{"formula": "monoclinic Gd2MgSiO6", "sg": "P21/c, #14", "xc": "r2SCAN", "modulus of rigidity [GPa]": 109, "E-modulus [GPa]": 273}
{"formula": "monoclinic RuReBr2Cl4", "sg": "C2/m, #12", "xc": "r2SCAN", "volume [Å3/atom]": 27}
{"formula": "tetragonal Zn2GeTe4", "sg": "I-4, #82", "xc": "HSEsol", "calculated lowest direct bandgap [eV]": 1.19, "calculated band gap with SOC [eV]": 0.65, "ρ_calc [g/cc]": 5.81, "decomposition energy (negative if stable) [meV atom⁻¹]": 18}
{"formula": "PdBrCl", "sg": "Pc", "xc": "r2SCAN+rVV10", "calculated ΔE (lowest direct gap − fundamental gap, free-standing 1L) [eV]": 0.26, "IP of the freestanding monolayer [eV]": 6.44, "vacuum level difference across the freestanding monolayer [eV]": 0.64, "calculated band gap increase from bulk to freestanding monolayer [eV]": 0.46, "net magnetic moment per unit area of a freestanding monolayer [μB per nm²]": 0}
{"formula": "rhombohedral CuTaS2", "sg": "R3m, #160", "xc": "r2SCAN", "calculated E_g [eV]": 0.3}
{"formula": "Li5GaSe4", "sg": "I-42m", "xc": "HSE06 with spin-orbit coupling", "Δ_SO (HSE06+SOC) [eV]": 0.427, "valence-band-edge spin splitting calculated with HSE06 [meV]": 0.000, "VBM Rashba splitting coefficient calculated with HSE06 [eV Å]": 0.02, "valley splitting Δ_v of the valence band edge at the HSE06 level [meV]": 0.000}
{"formula": "rocksalt europium(II) telluride", "xc": "r2SCAN+rVV10", "calculated E_g [eV]": 0.0, "observed": "optical gap 2.0 eV (4f-5d edge, optical spectroscopy)"}
{"formula": "CrWSi4N8", "sg": "Pm", "xc": "r2SCAN", "magnetic moment [μ_B/atom]": 0.0}
{"formula": "orthorhombic LiTaO2F2", "sg": "Cmmm, #65", "xc": "r2SCAN", "heat of formation [eV/atom]": -3.2}
{"formula": "hexagonal YNi2Ga3", "sg": "P6/mmm, #191", "xc": "r2SCAN", "heat of formation [eV/atom]": -0.6}
{"formula": "trigonal CsYFe2O8", "sg": "P-3m1, #164", "xc": "the learned potential PET-OMATPES, at its own relaxed structure and not DFT's", "MLIP-relaxed volume [Å3/atom]": 19.37, "E_f (MLIP energies, MLIP-relaxed geometries) [eV/atom]": -1.662, "formation energy with respect to competing phases, with relaxations and energies from the same ML interatomic potential [meV atom⁻¹]": 121}
{"formula": "orthorhombic strontium hydroxide (Sr(OH)2)", "sg": "Pnma, #62", "xc": "r2SCAN+rVV10", "volume [Å3/atom]": 11}
{"formula": "rhombohedral ScCoH6", "sg": "R-3m, #166", "xc": "r2SCAN", "ρ_calc [g/cc]": 3.43, "decomposition energy (negative if stable) [meV atom⁻¹]": 83, "E_coh [eV/atom]": 3.06}
{"formula": "Hf2N2Te", "sg": "P-3m1", "xc": "r2SCAN", "volume [Å3/atom]": 16}
{"formula": "orthorhombic BiCdO2Cl", "sg": "Cmcm, #63", "xc": "r2SCAN+rVV10", "volume [Å3/atom]": 18, "observed": "BiCdO2Cl (P21/m): volume 18.65 Å³/atom (293 K, diffraction)"}
{"formula": "trigonal Be3MnO5", "sg": "P31m, #157", "xc": "r2SCAN+U", "compression modulus [GPa]": 203}